{"compound": "yttrium titanium nitride (Y5TiN6)", "space_group": "C2/m", "method": "PBEsol", "formation energy from the elements [eV per atom]": -1.79}
{"compound": "La-Co-Ir-Rh compound La2Co5IrRh4", "space_group": "C2/m", "method": "PBEsol", "formation energy from the elements [eV per atom]": -0.11}
{"compound": "YPd2Ge2", "space_group": "I4/mmm", "method": "HSE06", "remark": "doubtful: it includes the strain energy of another functional's geometry", "formation energy from the elements [eV per atom]": -0.96}
{"compound": "molybdenum rhenium selenide (MoReSe4)", "space_group": "Pmmn", "system": "2D sheet, 1-layer slab", "method": "rVV10", "formation energy from the elements [eV per atom]": -0.23}
{"compound": "Mo1 Re1 S3 Te1", "space_group": "Pmn21", "system": "2D sheet, 1-layer slab", "method": "HSE06+D3(BJ)", "remark": "doubtful: it includes the strain energy of another functional's geometry", "formation energy from the elements [eV per atom]": -0.39}
{"compound": "silver aluminum telluride", "space_group": "I-42d", "method": "r2SCAN+D4", "remark": "doubtful: it includes the strain energy of another functional's geometry", "formation energy from the elements [eV per atom]": -0.41}
{"compound": "W-Pd compound WPd4", "space_group": "R-3m", "method": "PET-MAD-S 1.6 (machine-learned potential)", "formation energy from the elements [eV per atom]": 0.01}
{"compound": "SrPb3V2O8", "space_group": "Amm2", "method": "r2SCAN", "formation energy from the elements [eV per atom]": -2.14}
{"compound": "S3 Sc2 Se3 Zr2", "space_group": "Pm", "method": "mBEEF", "formation energy from the elements [eV per atom]": -1.74}
{"compound": "Ba3La3As2PSe3", "space_group": "Cm", "method": "MS2", "remark": "doubtful: it includes the strain energy of another functional's geometry", "formation energy from the elements [eV per atom]": -1.83}
{"compound": "Ga3AlP2Sb2", "space_group": "P3m1", "method": "HSE06", "remark": "doubtful: it includes the strain energy of another functional's geometry", "formation energy from the elements [eV per atom]": -0.30}
{"compound": "PVS4", "space_group": "C2/m", "method": "SevenNet-0 (machine-learned potential)", "remark": "doubtful: it includes the strain energy of another functional's geometry", "formation energy from the elements [eV per atom]": -0.47}
{"compound": "MoPAs", "space_group": "Cmc21", "method": "r2SCAN", "formation energy from the elements [eV per atom]": -0.43}
{"compound": "hafnium titanium vanadium selenide (HfTi2VSe8)", "space_group": "P2/m", "system": "2D sheet, 1-layer slab", "method": "HSE06+D3(BJ)", "remark": "doubtful: it includes the strain energy of another functional's geometry", "formation energy from the elements [eV per atom]": -1.05}
{"compound": "Al1 B3 Ga3 N7", "space_group": "R3m", "method": "SevenNet-0 (machine-learned potential)", "formation energy from the elements [eV per atom]": -0.60}
{"compound": "C3 Si2 Ta1", "space_group": "I-4m2", "method": "r2SCAN", "formation energy from the elements [eV per atom]": -0.01}
{"compound": "Ta-Ru-Co compound TaRuCo2", "space_group": "I4/mmm", "method": "LDA", "remark": "doubtful: it includes the strain energy of another functional's geometry", "formation energy from the elements [eV per atom]": -0.19}
{"compound": "hafnium tantalum niobium carbide (HfTa2Nb2C5)", "space_group": "C2/m", "method": "r2SCAN", "formation energy from the elements [eV per atom]": -0.82}
{"compound": "Mg-Au-Sn compound Mg2AuSn", "space_group": "P4/mmm", "method": "PET-OMat-S (machine-learned potential)", "formation energy from the elements [eV per atom]": -0.38}
{"compound": "Zn2Al3MnS8", "space_group": "R-3m", "method": "BLYP", "remark": "doubtful: it includes the strain energy of another functional's geometry", "formation energy from the elements [eV per atom]": -0.95}
{"compound": "V-W compound VW8", "space_group": "I4/mmm", "method": "PET-OMat-S (machine-learned potential)", "formation energy from the elements [eV per atom]": -0.04}
{"compound": "Fe1 O1 Se1", "space_group": "P21/c", "method": "r2SCAN", "remark": "doubtful: it includes the strain energy of another functional's geometry", "formation energy from the elements [eV per atom]": -0.52}
{"compound": "lithium silver gallium sulfide (LiAgGa2S4)", "space_group": "I-4", "method": "r2SCAN", "formation energy from the elements [eV per atom]": -0.94}
{"compound": "Ru3Pt2Ni", "space_group": "P3m1", "method": "SevenNet-l3i5 (machine-learned potential)", "formation energy from the elements [eV per atom]": 0.11}
{"compound": "cadmium tin selenide (Cd3SnSe4)", "space_group": "I-42m", "method": "r2SCAN", "formation energy from the elements [eV per atom]": -0.58}
{"compound": "As1 Hg1 Sb1", "space_group": "R3m", "method": "TM", "remark": "doubtful: it includes the strain energy of another functional's geometry", "formation energy from the elements [eV per atom]": 0.08}
{"compound": "palladium indium antimonide (Pd6InSb)", "space_group": "P-6m2", "method": "MACE-MPA-0 (machine-learned potential)", "formation energy from the elements [eV per atom]": -0.42}
{"compound": "copper manganese telluride (Cu4MnTe4)", "space_group": "I-42m", "method": "PBEsol", "formation energy from the elements [eV per atom]": -0.05}
{"compound": "arsenic triselenide", "space_group": "Pnma", "method": "LDA", "remark": "doubtful: it includes the strain energy of another functional's geometry", "formation energy from the elements [eV per atom]": -0.05, "expt.": "As2Se3 (P21/c): formation enthalpy -86.11 kJ/mol (powder, 298.15 K, fluorine combustion calorimetry)"}
{"compound": "potassium zinc hydride (K3ZnH5)", "space_group": "I4/mcm", "method": "PBEsol", "formation energy from the elements [eV per atom]": -0.25}
{"compound": "vanadium tetraphosphide", "space_group": "C2/c", "method": "PBEsol", "formation energy from the elements [eV per atom]": -0.43}
{"compound": "F1 La2 N1 Se1", "space_group": "C2/m", "method": "LDA", "remark": "doubtful: it includes the strain energy of another functional's geometry", "formation energy from the elements [eV per atom]": -2.55}